PBE0 run on alpha-O3SiSr, (010)-plane biaxial strain: -1% finished: calculated energy band gap = 7.2 eV
CAM-B3LYP run on NSe2 (Im-3) finished: calculated energy band gap = 3.2 eV
PBEsol+DMFT run on HIMnO (Pmc2_1, No. 26), (010)-plane biaxial strain: -1% finished: calculated energy band gap = 2.9 eV
rev-vdW-DF2 run on TaMoN (P4/nmm), at 3 GPa finished: calculated energy band gap = 0.0 eV
AM05+SOC run on Ru3Co4Sn2 (P-3m1) (remark: not the ground state) finished: calculated energy band gap = 0.0 eV
HSE06+D3 run on C20H16Br2 (P-1, No. 2), (001) biaxial strain, ε_∥ = +1.6%, ε_⊥ = 0 finished: calculated energy band gap = 4.2 eV
GGA-PBEsol run on MgO3Zn2 (I-4m2, No. 119), (110)-plane biaxial strain: -1% finished: calculated energy band gap = 1.4 eV; vs expt.: MgO3Zn2 (alloy, P63mc): band gap = 3.99 eV (film, optical transmission)
HSE run on Cd2HgTe5Zn2 (I-4m2, No. 119) finished: calculated energy band gap = 1.4 eV
HSE run on CrCs2F6Rb (Fm-3m, No. 225) finished: calculated energy band gap = 6.0 eV
r2SCAN+SOC run on CoPtTi4 (P4/mmm, No. 123) finished: calculated energy band gap = 0.0 eV
DD-r2SCANH run on BrO6SrTl (P312, No. 149), keeping the SrTlO6I lattice finished: calculated energy band gap = 3.1 eV
HSE run on AlGa3NP3 (Amm2, No. 38) finished: calculated energy band gap = 0.2 eV
HSE run on Cl3PbRb (R-3, No. 148), (11-20)-plane biaxial strain: +1.6% finished: calculated energy band gap = 4.7 eV
HSE run on GaIn3P3Sb (Cm, No. 8), uniaxial [010] strain of +3% finished: calculated energy band gap = 0.4 eV
DD-RSH-CAM run on Ag2GeO4Pb (I222, No. 23) finished: calculated energy band gap = 2.4 eV
GGA-PBEsol run on NiAgCu2 (P2/m), +1% biaxial strain in the (100) plane finished: calculated energy band gap = 0.0 eV